Simulation summary

crystal & space group & case & functional & remark & result & expt. \\
\hline
CuCoNb & #74 & manganese replacing niobium (Mn_{Nb}), doped with 12.5% manganese & DFT-PBEsol & - & density of states within about 0.4 eV of the Fermi energy 1.165 states/eV per atom; near-E_F spin polarization -4.96 %; total magnetization of the cell 6.737 μB; highest spin moment of any atom 3.125 μB & - \\
alpha-GaLiO2 & - & - & r2SCAN+D3(BJ)-ATM & - & mean atomic volume 8.7 A^3/atom & GaLiO2 (Pna21): volume 10.75 Å³/atom (diffraction) \\
trigonal Te & - & (0001) slab, slab thickness = 17.9 Å & DFT-PBE & - & geometric slab thickness excluding atomic radii 15.20 Å & - \\
Ta2O5 & #65 & - & DFT-r2SCAN & - & lattice constant a 3.845 Å; lattice constant b 13.06 Å; lattice parameter c 3.865 Å; crystal density 7.564 g/cc; ⟨d_NN⟩ 1.936 Å; shortest interatomic contact 1.903 Å & Ta2O5 (rhombic): density 8.2 g/cm³ \\
ReFeTh2B8 & #38 & - & DFT-PBEsol & - & density of states within about 0.4 eV of the Fermi energy 0.383 states/eV per atom; near-E_F spin polarization 1.51 %; highest spin moment of any atom 1.067 μB; enthalpy of mixing ΔH_mix from the Cmmm end members ThReB4 and ThFeB4 9.524 meV per atom & - \\
LaRbO2 & #166 & (11-20) slab, slab thickness = 3.8 Å & CHGNet 0.3.0 (machine-learned potential) & - & surface energy 0.43 J m⁻² & - \\
Al5GaN3As3 & #156 & selenium replacing arsenic (Se_{As}) (next to 4 Al), on 1 of 12 sublattice sites & DFT-r2SCAN & - & density of states within about 0.4 eV of the Fermi energy 0.069 states/eV per atom & - \\
ordered InAs0.75P0.25 & #215 & - & DFT (LDA) & - & highest Γ-point phonon frequency of the simulation cell 302.0 cm-1; enthalpy of mixing ΔH_mix from the F-43m end members InAs and InP 4.272 meV per atom & - \\
LiAsF6 & R-3 & Sn substituting for As, 1 in 4 & DFT-PBE & - & total magnetization of the cell 1 μB; highest spin moment of any atom 0.109 μB & - \\
Cr & Im-3m & (110) surface, 22.1 Å film & DFT-PBE & doubtful & ⟨d_NN⟩ 2.440 Å; geometric slab thickness excluding atomic radii 19.99 Å; shortest interatomic contact 2.394 Å & - \\
Li4Ag3NaS4 & #215 & lead replacing lithium (Pb_{Li}) (site 1 of 2), doped with 12.5% lead & PBE+D3 & - & calculated widest DOS gap near the Fermi level E_F 0.875 eV; calculated occupied-unoccupied gap 0.000 eV & - \\
Zr2Hf2N3 & #160 & bismuth replacing hafnium (Bi_{Hf}) (6-fold site), on 1 of 8 sublattice sites & DFT-PBEsol & - & lattice constant a 3.230 Å; lattice parameter c 31.64 Å; doped-site bond distance d_avg, averaged over the 6 nearest neighbours 2.487 Å; relative change in volume per atom 3.018 % & - \\
cinnabar HgTe & - & (10-10) slab, slab thickness = 6.9 Å & DFT (LDA) & - & VBM depth below vacuum 4.97 eV & HgTe (F-43m): ionisation energy 5.5 eV (photoelectric threshold) \\
Ag2S & #63 & (010) slab, slab thickness = 6.9 Å & HSE06@PBE & - & electron affinity 3.80 eV & Ag2S (P21/c): electron affinity 3.66 eV \\
Pb3Se2Te & #15 & (010) slab, slab thickness = 13.2 Å & AM05 & - & calculated E_gap 0.82 eV & - \\
VF4 & #14 & sheet, number of layers: 2 & DFT (LDA) & - & magnetic moment per atom 0.20 μB per atom & - \\
rhombohedral Bi2Se3 & R-3m & sheet, 1 layer & PBE+D3(BJ) & - & electron affinity 4.99 eV & - \\
ordered In0.5Ga0.5N & #156 & neutral vacant gallium site (Va_{Ga}) (site 2 of 2), +2.4% biaxial strain in the (0001) plane of the ordered structure, 32-atom supercell & PBE0 & - & calculated widest DOS gap near the Fermi level E_F 1.787 eV; calculated occupied-unoccupied gap 1.787 eV; total magnetization of the cell 3 μB; highest spin moment of any atom 0.577 μB & In0.5Ga0.5N (alloy, wurtzite, P63mc): band gap 1.75 eV (film, 295 K, optical absorption) \\
Si4GeC3 & #215 & nitrogen replacing germanium (N_{Ge}), on 1 of 4 sublattice sites & SevenNet-0 (machine-learned potential) & - & substitution energy E_sub -3.73 eV & - \\
ScCu2AlO4 & C2/m & neutral Sc-on-Al antisite, 32-atom cell, from the pure elements & DFT-PBEsol & - & E_form -1.30 eV & - \\
Ge2N2O & #36 & (010) slab, slab thickness = 8.8 Å & DFT-PBE & - & surface energy 1.45 J m⁻² & - \\
TaGeC2 & #186 & (10-10) slab, slab thickness = 8.4 Å & DFT-PBE & - & density of states within about 0.2 eV of the Fermi energy 0.301 states/eV per atom & - \\
TiSc2SiO7 & #8 & (010) slab, slab thickness = 8.7 Å & HSE03 & - & calculated E_gap 5.43 eV & - \\
In2CS & #156 & - & PET-MAD-S 1.6+D3(BJ) (machine-learned potential) & - & mean atomic volume 20.6 A^3/atom & - \\
BaMn2P2 & - & (101) film, about 7 Å thick, with Sb for the outermost P & RPBE & - & E_vac − E_F 4.10 eV & - \\
Ge2BiSbTe2Se3 & #8 & - & MACE-MPA-0 (machine-learned potential) & - & highest Γ-point phonon frequency of the simulation cell 178.7 cm-1 & - \\
Hf2ZrS2Se4 & Cm & As substituting for S, 1 in 6 & r2SCAN+D3(BJ) & - & calculated occupied-unoccupied gap 0.000 eV & - \\
LiSbSn2O6 & #146 & - & DFT-PBE & - & average electron effective mass 1.75 m₀ & - \\
CuZnCd2Ge2O8 & #6 & - & DFT-PBEsol & - & ΔH_f -1.32 eV per atom & - \\
D022 Al3V & #139 & (100) slab, slab thickness = 3.8 Å & vdW-DF & doubtful: it includes the strain energy of another functional's geometry & surface energy 1.80 J m⁻² & - \\
HfTiSi4 & F222 & neutral Hf vacancy, 36-atom cell & DFT-r2SCAN & - & density of states within about 0.4 eV of the Fermi energy 0.371 states/eV per atom & - \\
orthorhombic tridymite (SiO2) & #20 & - & DFT-PBEsol & - & lattice constant a 5.000 Å; lattice constant b 8.875 Å; lattice parameter c 8.314 Å & a = 5.034, b = 8.755, c = 8.212 Å (diffraction, on the paper's own axes) \\